K2S4SbSc (P2/m, #10) by GGA-PBEsol -> hole effective mass mh* harmonically averaged over directions 0.586 mₑ, GH 29.73 GPa, Hill-averaged Young's modulus 73.99 GPa, highest zone-center phonon frequency of the computed cell 289.4 1/cm, ν (Hill average) 0.244, vL (polycrystal) 5.200 km s⁻¹
CdF6RbY (P312, #149), constrained to the RbCdBiF6 lattice by r²SCAN -> static relative permittivity 5.8
PbLaAuSeTe2 (Cmcm) by r²SCAN -> lowest ω_opt(Γ) (< 0 if imaginary) -35.11 1/cm
Hf2IrMn (I4/mmm, #139) by r²SCAN -> a 4.534 Å, length of lattice vector c 6.411 Å, ρ_calc 15.22 g cm⁻³, average nearest-neighbor distance ⟨dNN⟩ 2.776 Å, average distance between Ir and its 8 nearest neighbours 2.776 Å
BN (P-6m2, #187), -4.5% uniaxial deformation along [1-100] by r2SCAN+rVV10 (remark: without LO-TO splitting) -> ω_max(Γ) 1501 1/cm; vs experimental value: unstrained BN (hexagonal, AA' stacking, P63/mmc): highest zone-centre phonon 1367 cm⁻¹ (infrared spectroscopy)
Y2In (P63/mmc), +1.2% uniaxial strain along [1-100] by GGA-PBEsol (remark: without LO-TO splitting) -> ω_max(Γ) 168 1/cm
CoKO2 (P4/nmm, #129) by GGA-PBEsol (remark: not the ground state) -> total magnetic moment per atom 1.00 Bohr magnetons per atom
AgCaMg (I4mm, #107) by r²SCAN -> intrinsic resistivity at 300 K 14.5 μΩ-cm
I2O4Sr (Ccce, #68) by HSE06+D3 (remark: without LO-TO splitting) -> ω_max(Γ) 764 1/cm
MgSc2 (Cmcm, #63) by r²SCAN -> E_f -0.04 eV/atom
BaAl3Si (I4mm), on the lattice of BaGa3Si by HSE -> DOS within ~0.2 eV of EF 0.230 states/eV per atom
CaO2 (Immm, #71) by PBE0-1/3 -> calculated minimum vertical band gap 6.354 eV
GeO8Si2Ti (Immm, #71), -0.8% equibiaxial strain in (001) by optB88-vdW -> cell volume per atom 9.0 Å³/atom
L10 IrV, +3.6% shear, axes [110] and [001] by PBEsol+D3(BJ)-ATM (remark: without LO-TO splitting) -> ω_max(Γ) 268 1/cm
Mg3BN3 (P4/mmm), +1.2% uniaxial strain along [110] by HSE -> calculated minimum vertical band gap 1.410 eV
K2LiNaSSe (Pmm2, #25), +1% equibiaxial strain in (100) by r2SCAN+D3(BJ) (remark: without LO-TO splitting) -> ω_max(Γ) 307 1/cm
S2Si (P3221, #154) by HSE -> cell volume per atom 21.8 Å³/atom; vs experimental value: S2Si (I-42d): volume 21.34 Å³/atom (diffraction)
AuCdLaSb2 (P3m1, #156) by GGA-PBEsol -> GH 23.32 GPa, Hill-averaged Young's modulus 61.44 GPa, elastic modulus C11 111.1 GPa, elastic modulus C12 39.62 GPa, elastic modulus C13 37.29 GPa, elastic modulus C33 68.55 GPa
Ag5In (P-62m, #189) by SG4 -> DOS within ~0.2 eV of EF 0.280 states/eV per atom
Al3InP3Sb (Pmm2, #25), +1.5% equibiaxial strain in (001) by r2SCAN-L -> cell volume per atom 24.0 Å³/atom
CaIO6Tl (P312, #149), constrained to the BaTlO6I lattice by r2SCAN+D3(BJ)-ATM (remark: without LO-TO splitting) -> ω_max(Γ) 636 1/cm
Cu2Mg3Pb (P4/mmm, #123) by r2SCAN+SOC -> cell volume per atom 18.7 Å³/atom
CNNb2Ta2 (P-3m1, #164), constrained to the Ta2Mo2CN lattice by WC -> calculated E_gap 0.00 eV
AlCu2Pt (F-43m, #216) by vdW-DF-C09 (remark: without LO-TO splitting) -> ω_max(Γ) 299 1/cm
Mo2S4Te2W (Cm, #8), [010] axis strained by +2%, remaining dimensions unchanged by optB88-vdW -> calculated E_gap 0.68 eV
CoNi4Pd (P3m1, #156), +2.4% uniaxial deformation along [11-20] by r²SCAN -> total magnetic moment per atom 0.86 Bohr magnetons per atom
MgS (P42/mnm, #136) by HSE -> calculated minimum vertical band gap 4.502 eV
BaCu2O3 (Cmmm, #65) by LDA -> lowest ω_opt(Γ) (< 0 if imaginary) 107.3 1/cm
fluorite-type F2Sr, starting from the orthorhombic Pnma phase by GGA-PBEsol (remark: doubtful: a label or description may not fit the structure that was computed) -> calculated E_gap 6.90 eV
Hf2Nb2CN3 (P4/mmm) by r2SCAN+SOC -> DOS within ~0.2 eV of EF 0.398 states/eV per atom
Ag2In (Cm, #8) by PET-OMat-S (machine-learned potential) -> E_f -0.03 eV/atom
Sr3Zn (P4/mmm, #123) by WC -> DOS within ~0.4 eV of EF 0.850 states/eV per atom